Calculated properties

Q: What does B1WC give for InB$_2$N$_3$ (P6$_3$/m)?
A: The calculated electronic band gap is 3.10 eV.

Q: What does rVV10 give for TiNb3S4Se4 (P3m1) (at 4.5 GPa)?
A: The calculated electronic band gap is 0.00 eV.

Task: estimate the HSE06 result for PtRu$_8$ (I4/mmm).
Answer: calculated electronic band gap 0.00 eV

Experiment gives unstrained CePt4In (cubic, F-43m) a band gap of 0 eV (a metal, no gap).
Q: What does HSE06 give for CePt4In (F-43m) (+2% biaxial strain in the (001) plane, other dimensions held)?
A: The calculated electronic band gap is 0.00 eV.

Task: estimate the r2SCAN result for ZrRuFeSi (F$\bar{4}$3m).
Answer: calculated electronic band gap 0.60 eV

Q: What does HSE06 give for ordered Sr$_{0.2}$Ca$_{0.8}$Ag (P4/mmm) (-0.5% (001) biaxial strain)?
A: The calculated electronic band gap is 0.00 eV.

Q: What does HSE12s give for Mg$_3$BN$_3$ (P4/mmm) (uniaxial strain ε = +0.5% along [001])?
A: The calculated electronic band gap is 1.43 eV.

In the lab, Mn2AlB2 (Cmmm) shows a band gap of 0 eV (metallic, no gap).
Q: What does HSE06 give for Mn$_2$AlB$_2$ MAB phase (parallel (FM) spin order)?
A: The calculated electronic band gap is 0.00 eV.

Q: What does r2SCAN+rVV10 give for Ni$_5$ZnAl$_2$ (Cmmm)?
A: The calculated electronic band gap is 0.00 eV.

Q: What does LDA give for HfPd$_2$Cu (P4/mmm)?
A: The calculated electronic band gap is 0.00 eV.

Q: What does r2SCAN give for Mg$_7$Sn (Fm$\bar{3}$m)?
A: The calculated electronic band gap is 0.00 eV.

Experiment gives unstrained TeO2 (α, P41212) an optical gap of 3.75 eV.
Q: What does DD-r2SCANH give for gamma-TeO$_2$ (P2$_1$2$_1$2$_1$) ([010]–[100] shear strain: +4.5%)?
A: The calculated electronic band gap is 5.00 eV.

Q: What does HSE12s give for Fe2BiSbO8 (Immm) (remark: doubtful: the gap is so narrow that the bands may be crossed or inverted)?
A: The calculated electronic band gap is 0.04 eV.

Q: What does HSE06 give for Cs$_2$KGaF$_6$ (Fm$\bar{3}$m) (uniaxial strain ε = +2% along [001])?
A: The calculated electronic band gap is 8.42 eV.

Experimentally, unstrained TiSi2 (face-centred orthorhombic, Fddd) has a band gap of 0 eV (a metal, no gap).
Task: estimate the LDA result for C40 TiSi$_2$ (+1% (10$\bar{1}$0) biaxial strain).
Answer: calculated electronic band gap 0.00 eV

Q: What does LDA give for Mg$_2$SiS$_4$ (P$\bar{3}$m1)?
A: The calculated electronic band gap is 2.09 eV.

When unstrained AgGaS2 (I-42d) is measured, the band gap is 2.73 eV (direct).
Task: estimate the GW (G₀W₀@HSE06) result for AgGaS$_2$ (P3m1) (uniaxial strain ε = +1.5% along [11$\bar{2}$0]).
Answer: calculated electronic band gap 1.88 eV

When unstrained TaNO (P21/c) is measured, the band gap is 2.5 eV.
Task: estimate the r2SCAN0 result for baddeleyite-type TaNO ([001]–[010] shear strain: +0.75%).
Answer: calculated electronic band gap 4.18 eV

Q: What does HSEsol give for Ti$_2$WAl$_2$ (C2/m) (P = 10 GPa)?
A: The calculated electronic band gap is 0.00 eV.

Task: estimate the HSE06 result for MnFe$_2$Co$_4$Pt$_2$ (P3m1).
Answer: calculated electronic band gap 0.00 eV

Task: estimate the r2SCAN result for MgPt$_2$ (Pnma).
Answer: calculated electronic band gap 0.00 eV

Task: estimate the BEEF-vdW result for SrPt$_4$Sn (F$\bar{4}$3m).
Answer: calculated electronic band gap 0.00 eV

Task: estimate the LDA result for Sr$_2$BiI (P4/mmm) (fixed Ca$_2$BiI cell).
Answer: calculated electronic band gap 0.00 eV

Task: estimate the LDA result for Ba2TiGeO6 (P4/mmm) (on the lattice of Ba2ZrGeO6).
Answer: calculated electronic band gap 1.52 eV

Task: estimate the WC result for Li2CoCrO4 (C2/m) (+1.5% uniaxial strain along [001], other dimensions held).
Answer: calculated electronic band gap 0.71 eV

Task: estimate the HSE12s result for K$_2$Te$_5$ (C2/m).
Answer: calculated electronic band gap 0.78 eV

Q: What does r2SCAN give for Mo2NiPt (Pmm2) (at 6 GPa)?
A: The calculated electronic band gap is 0.00 eV.

Q: What does HSE06 give for Ca$_2$Si$_3$O$_8$ (C2/m) (-1% (001) biaxial strain)?
A: The calculated electronic band gap is 6.40 eV.

Q: What does PBEsol give for LaInO$_3$ (Pnma) (fixed LaMnO$_3$ cell)?
A: The calculated electronic band gap is 4.10 eV.

Task: estimate the SCAN result for NiGaO3 (P63/mmc) (on the lattice of MnGaO3).
Answer: calculated electronic band gap 0.00 eV

Q: What does SCAN+rVV10 give for CrIrTe (Cmcm) (P = 6 GPa)?
A: The calculated electronic band gap is 0.00 eV.

Q: What does HSE06+D3(BJ) give for PtN$_2$O$_2$ (R$\bar{3}$m) (uniaxial strain ε = +2.4% along [1$\bar{1}$00])?
A: The calculated electronic band gap is 2.99 eV.